Computed values

Formula & Symmetry & System & Functional & Remark & Result & experiment \\
\hline
TiS$_2$I$_2$ & No. 2 & freestanding sheet, 2 layers thick & vdW-DF-C09 & - & calculated lowest direct bandgap 0.736 eV & - \\
Sn$_3$Ba$_2$O$_8$ & No. 12 & - & HSE12 & - & calculated lowest direct bandgap 4.918 eV; orientationally averaged effective hole mass (harmonic average) 1.909 m₀ & - \\
ReMoS$_4$ & No. 6 & freestanding sheet, thickness 1 layer & HSEsol & - & calculated lowest direct bandgap 1.275 eV; orientationally averaged effective hole mass (harmonic average) 0.993 m₀ & - \\
MgZn3SeTe3 & Cm & (010) surface, 10.7 Å film & HISS & - & calculated lowest direct bandgap 3.056 eV & - \\
Na$_6$AsBi & No. 187 & (11-20) surface plane, 13.1 Å slab & HISS & - & calculated lowest direct bandgap 0.544 eV & - \\
AcCN$_2$F & No. 11 & (010) surface plane, 8.2 Å slab & HSE & - & calculated lowest direct bandgap 4.701 eV & - \\
ordered Sc$_{0.2}$In$_{0.8}$N & No. 87 & - & r²SCAN & - & calculated lowest direct bandgap 1.662 eV & - \\
SrLi$_2$AsH & No. 63 & (100) surface plane, 8.4 Å slab & HISS & - & calculated lowest direct bandgap 2.232 eV & - \\
MgNiO3 & Pnma & (001) surface, 9.7 Å film & vdW-DF3-opt1 & doubtful: the gap is so narrow that the bands may be crossed or inverted & calculated lowest direct bandgap 0.110 eV & - \\
GaInPAs & No. 25 & (010) surface plane, 10.2 Å slab & HSE & - & calculated lowest direct bandgap 1.499 eV & - \\
ordered SnS$_{0.2}$Te$_{0.8}$ & No. 166 & (11-20) surface plane, 8.8 Å slab & TASK & - & calculated lowest direct bandgap 1.231 eV & - \\
ZrRb$_2$Cl$_4$Br$_2$ & No. 12 & - & r2SCAN+SOC & - & calculated lowest direct bandgap 3.424 eV & ZrRb2Cl4Br2 (alloy, Fm-3m): optical gap = 3.78 eV (optical band gap) \\
ordered CdS$_{0.5}$Se$_{0.5}$ & No. 122 & (110) surface plane, 8.4 Å slab & HSE & - & calculated lowest direct bandgap 2.414 eV & - \\
YHBrI & R3m & sheet, 1 layer & HSE06+D3 & - & calculated lowest direct bandgap 4.460 eV & - \\
Cs2AuBr7 & I4/mmm & (100) surface, 15.9 Å film & HSE & - & calculated lowest direct bandgap 2.160 eV & - \\
ordered Mg$_{0.5}$Hg$_{0.5}$S & No. 33 & (010) surface plane, 8.1 Å slab & HSE & - & calculated lowest direct bandgap 2.987 eV & - \\